DFT results

With r2SCAN, we obtain for a sheet of P2WO8 (P-3m1) (1 layer) (remark: doubtful: it includes the strain energy of another functional's geometry) a formation energy of -2.13 eV per atom.
Calculations on NbPd$_3$Zn$_2$ (P4/mmm, #123) with HSE06 (remark: doubtful: it includes the strain energy of another functional's geometry) yield a formation energy of -0.61 eV per atom.
Calculations on Ga$_2$Ru (Fddd, #70) with TM (remark: doubtful: the cell isn't fully relaxed) yield a formation energy of -0.53 eV per atom. Measurements on Ga2Ru (Fddd) find a formation enthalpy of -0.4249 eV/atom (powder, high-temperature direct synthesis calorimetry).
With r2SCAN, we obtain for MnFe6Ga (P-6m2) (remark: doubtful) a formation energy of 0.07 eV per atom.
Calculations on HLaS$_2$ (P2$_1$/m, #11) with optB88-vdW yield a formation energy of -1.62 eV per atom.
Calculations on Ni2Fe2Co2Pd (Pm) with SevenNet-l3i5 (machine-learned potential) yield a formation energy of 0.07 eV per atom.
With LAK, we obtain for orthorhombic AgGaS$_2$ (remark: doubtful: it includes the strain energy of another functional's geometry) a formation energy of -0.75 eV per atom. When AgGaS2 (I-42d) is measured, the formation enthalpy is -302.8 kJ/mol, or -0.7846 eV/atom (298 K, EMF).
Calculations on Al$_2$Cu$_4$In$_2$La$_3$ (Fmm2, #42) with TM (remark: doubtful: it includes the strain energy of another functional's geometry) yield a formation energy of -0.30 eV per atom.
With r2SCAN, we obtain for Y2Zn2Al (P4/mbm) a formation energy of -0.45 eV per atom.
Calculations on La3Ga6Si5Ge (R3) with BEEF-vdW (remark: doubtful: it includes the strain energy of another functional's geometry) yield a formation energy of -0.35 eV per atom.
Calculations on LaNi4Si2 (I4/mcm) with r2SCAN yield a formation energy of -0.57 eV per atom.
With LDA, we obtain for Hf$_2$Si (I4/mcm, #140) (remark: doubtful: it includes the strain energy of another functional's geometry) a formation energy of -0.78 eV per atom. As measured, it has a formation enthalpy of -190 kJ/mol (298 K).
Calculations on CaScSe2 (R-3m) with r2SCAN yield a formation energy of -2.04 eV per atom.
Calculations on Co$_2$CsP$_2$ (I4/mmm, #139) with optPBE-vdW (remark: doubtful: it includes the strain energy of another functional's geometry) yield a formation energy of -0.59 eV per atom.
Calculations on CaMg$_5$Y$_4$ (P4/mmm, #123) with PBEsol yield a formation energy of -0.10 eV per atom.
With PET-MAD-S 1.6 (machine-learned potential), we obtain for As$_2$AuPd$_4$Sn (Immm, #71) a formation energy of -0.28 eV per atom.